{"compound": "uranium oxide (UO₃)", "space_group": "No. 191", "experimental value": "UO3 (P21): band gap 2.17 eV (experimental value quoted from Idriss)", "method": "DFT (r2SCAN)", "theoretical Eg^dir [eV]": 1.90}
{"compound": "KAsO₂", "space_group": "No. 57", "method": "hybrid DFT (HSE06)", "theoretical Eg^dir [eV]": 5.16}
{"compound": "defect chalcopyrite ZnIn₂Se₄", "experimental value": "smallest direct gap 1.82 eV (thiogallate, 300 K, optical)", "method": "hybrid DFT (HSE06)", "theoretical Eg^dir [eV]": 1.94}
{"compound": "Hg2PtCl7", "space_group": "P-1", "method": "hybrid DFT (HSE06)", "theoretical Eg^dir [eV]": 2.37}
{"compound": "SrMnO₄(NO₃)", "space_group": "No. 160", "method": "hybrid DFT (HSE06)", "theoretical Eg^dir [eV]": 3.31}
{"compound": "YSbO₄", "space_group": "No. 88", "method": "hybrid DFT (HSE06)", "theoretical Eg^dir [eV]": 4.39}
{"compound": "spinel ZnSc₂O₄", "method": "DFT (r2SCAN)", "theoretical Eg^dir [eV]": 3.66}
{"compound": "LiMgCl3", "space_group": "R-3", "method": "r²SCAN+rVV10", "theoretical Eg^dir [eV]": 6.55}
{"compound": "elpasolite Cs₂NaYF₆", "method": "hybrid DFT (HSE06)", "theoretical Eg^dir [eV]": 9.30}
{"compound": "SrGeTeO₆", "space_group": "No. 149", "method": "hybrid DFT (HSE06)", "theoretical Eg^dir [eV]": 5.33}
{"compound": "Sc₂SeS₂", "space_group": "No. 12", "method": "hybrid DFT (HSE06)", "theoretical Eg^dir [eV]": 1.97}
{"compound": "CsTlGe₂Cl₆", "space_group": "No. 146", "method": "hybrid DFT (HSE06)", "theoretical Eg^dir [eV]": 3.77}
{"compound": "Tl₂ZnO₂Cl₄", "space_group": "No. 12", "method": "hybrid DFT (HSE06)", "theoretical Eg^dir [eV]": 2.88}
{"compound": "Ag₅Ga₅Te₆S₄", "space_group": "No. 21", "method": "hybrid DFT (HSE06)", "theoretical Eg^dir [eV]": 1.29}
{"compound": "CdSnO3", "space_group": "Pnma", "experimental value": "band gap 3.0 eV (powder)", "method": "hybrid DFT (HSE06)", "theoretical Eg^dir [eV]": 2.64}
{"compound": "melilite-type Ba₂ZnGe₂OS₆", "method": "DFT (r2SCAN)", "theoretical Eg^dir [eV]": 2.65}
{"compound": "HgGa2SeS3", "space_group": "P1", "method": "HSE06+D3", "theoretical Eg^dir [eV]": 2.51, "D_calc [g/cm3]": 5.42, "decomposition energy (negative if stable) [meV per atom]": 3}
{"compound": "Tl2AlTeI3", "space_group": "P21", "method": "hybrid DFT (HSE06)", "theoretical Eg^dir [eV]": 2.15}
{"compound": "InBO₂", "space_group": "No. 36", "method": "hybrid DFT (HSE06)", "theoretical Eg^dir [eV]": 2.33}
{"compound": "GaAlSeS₂", "space_group": "No. 164", "method": "hybrid DFT (HSE06)", "theoretical Eg^dir [eV]": 2.78}
{"compound": "LiInSiO₄ olivine", "method": "DFT (r2SCAN)", "theoretical Eg^dir [eV]": 4.00}
{"compound": "cesium indium fluoride (CsInF₄)", "space_group": "No. 63", "method": "hybrid DFT (HSE06)", "theoretical Eg^dir [eV]": 6.81}
{"compound": "barium lead titanium oxide (BaPbTi₂O₆)", "space_group": "No. 160", "method": "hybrid DFT (HSE06)", "theoretical Eg^dir [eV]": 3.99}
{"compound": "niobium oxide (NbO₂)", "space_group": "No. 88", "method": "DFT (r2SCAN)", "theoretical Eg^dir [eV]": 0.80}